First-principles data

Within PBEsol+D3(BJ), LiAg₂Al in P4/mmm (P4/mmm ordering, 33% unlike pairs) (remark: doubtful: it includes the strain energy of another functional's geometry) is found to have an energy relative to the Fm-3m order of 80.79 meV/atom.

Within PET-OMat-S (machine-learned potential), GeSi₇ in Pmm2 (under 4 GPa) is found to have a lowest optical phonon at the zone centre (negative if imaginary) of 106.9 cm⁻¹.

Within GGA-PBEsol, InGaAl₂O₆ in Cm (+4.5% (100) biaxial strain, out-of-plane dimension fixed) is found to have an energy relative to the unstrained cell of 50.42 meV/atom and a mean in-plane stress, positive in tension of 15.24 GPa.

Within rSCAN, Pd₂Ni₂GeSi₃ in Pm (+3% (001) biaxial strain, out-of-plane dimension fixed) is found to have a density of states within about 0.2 eV of the Fermi level of 0.284 states/eV per atom.

anatase-type ZrO₂ was studied in GGA-PBEsol, where its energy relative to the P42/nmc structure equals 25.90 meV/atom.

CaMnS2 in R3m was studied in GGA-PBEsol (remark: not the ground state), where its density equals 2.626 g/cm³, its mean distance to the nearest neighbour equals 2.446 Å, its lattice constant a equals 4.129 Å, its lattice constant c equals 20.44 Å and its mean distance from the Ca site to its 4 nearest neighbours equals 2.650 Å.

Within GGA-PBEsol, CaMgZn₄As₄ in P2/m ((001) plane strained biaxially by -1.2%) is found to have a lattice constant a of 6.717 Å, a lattice constant b of 4.036 Å, a lattice constant c of 7.095 Å, a density of 5.401 g/cm³, a mean distance to the nearest neighbour of 2.558 Å and a shortest distance from Zn to its first shell of neighbours of 2.467 Å.

SnGeO4 in Cmmm was studied in PBE0@PBE, where its theoretical band gap equals 3.5 eV.

When Co2MnSi (Fm-3m) is measured, the net moment is 1.24 μB/atom (at 5 K, by SQUID magnetometry, on a polycrystal). Heusler Co₂MnSi (strained +6.75% in shear between [110] and [001]) was studied in WC, where its net moment equals 1.2 μB/atom.

Mn₃AgN in P4̄m2 ((001) plane strained biaxially by -0.5%) was studied in GGA-PBE, where its strain normal to the (001) plane equals 0.336 %.

Within r2SCAN+D3(BJ), NbReS2Te2 in P-6m2 is found to have a density of 7.477 g/cm³, a mean distance to the nearest neighbour of 2.595 Å, a lattice constant a of 3.417 Å, a lattice constant c of 13.15 Å and a mean distance from the Nb site to its 6 nearest neighbours of 2.770 Å.

TlAu₃O₂ in P3̄m1 was studied in GGA-PBE (remark: doubtful), where its mean electronic relative permittivity equals 8.570 and its long-wavelength refractive index (mean over directions) equals 2.928.

Within SevenNet-l3i5 (machine-learned potential), ZrMoN₂ in P3̄m1 ((112̄0) plane strained biaxially by +3%) is found to have a volume of 12 Å³/atom.

CsPbBr₂I in Pmmm was studied in HSE06@PBE, where its theoretical band gap equals 3.1 eV.

Within optB88-vdW, YMn₆Sn₆ in P6/mmm is found to have a theoretical band gap of 0.0 eV.

Within optB86b-vdW, CoMn₃B₂ in Fmm2 is found to have a net moment of 0.4 μB/atom.

Hf₃TiO₈ in Amm2 was studied in MACE-MPA-0 (machine-learned potential), where its volume equals 11 Å³/atom.

TaW₂ in Fmmm ((001) plane strained biaxially by -1.2%) was studied in MACE-MPA-0 (machine-learned potential), where its energy relative to the unstrained cell equals 7.540 meV/atom and its mean in-plane stress, positive in tension equals -6.119 GPa.

Within r²SCAN, ZrCoAs in F4̄3m (remark: without LO-TO splitting) is found to have a top optical phonon of 253 cm-1.

Within rev-vdW-DF2, SiGeC₂ in P6̄m2 ((101̄0) plane strained biaxially by -1.5%) (remark: without LO-TO splitting) is found to have a top optical phonon of 931 cm-1.

Within PBEsol0, GaYBN3 in P3m1 is found to have a theoretical smallest direct gap of 3.391 eV.

Within GGA-PBEsol, Mn₂PtGa in Pmmm (-1% strain applied along the [010] axis) is found to have a volume of 14 Å³/atom.

ThSn3 in Pm-3m (on the lattice of ThRh3) was studied in SevenNet-0 (machine-learned potential), where its lowest optical phonon at the zone centre (negative if imaginary) equals 154.5 cm⁻¹.

Measurements on unstrained RbBr (rock salt, Fm-3m) find a band gap of 7.2 eV (mostly low-temperature values). rock-salt RbBr in Fm3̄m ((001) plane strained biaxially by -1%) was studied in GGA-PBE, where its theoretical band gap equals 4.4 eV.

InGaScAlO6 in R3 (-0.5% uniaxial strain along [0001]) was studied in GGA-PBEsol, where its mean transverse strain equals 0.122 %.

Within GGA-PBEsol, NaSb in P4/mmm (+2% (001) biaxial strain, out-of-plane dimension fixed) is found to have a density of states within about 0.2 eV of the Fermi level of 0.338 states/eV per atom, a mean Fermi velocity of 11.33 10⁵ m/s, an energy relative to the unstrained cell of 5.315 meV/atom and a mean in-plane stress, positive in tension of 1.965 GPa.

K₂Fe₂Sn₂O₇ in P1̄ was studied in PBE+U, where its lattice constant a equals 5.816 Å, its lattice constant b equals 5.865 Å and its lattice constant c equals 8.647 Å.

In the lab, Ga0.25Al0.75As (alloy, F-43m) shows a band gap of 2.0 eV (300 K, indirect, Schottky barrier photoresponse). Within PBE+D3(BJ), Al3GaAs4 in P-43m is found to have a theoretical band gap of 1.1 eV.

Al4P2AsSb in Pmm2 (-3% biaxial strain in the (010) plane) was studied in PET-OMat-S (machine-learned potential), where its lowest optical phonon at the zone centre (negative if imaginary) equals 67.23 cm⁻¹.

PbHgS₂ in P3m1 (fixed PbCdS₂ cell) was studied in mBJ, where its hole mass (harmonic mean over directions) equals 0.851 m_e.

MgAg6Zn in P4/mmm was studied in r²SCAN, where its lattice constant a equals 4.113 Å, its lattice constant c equals 8.016 Å, its density equals 9.024 g/cm³ and its mean distance to the nearest neighbour equals 2.856 Å.

Ga₅As₄Sb in R3m (-1.2% strain applied along the [0001] axis) was studied in GFN1-xTB (tight binding), where its volume equals 25 Å³/atom.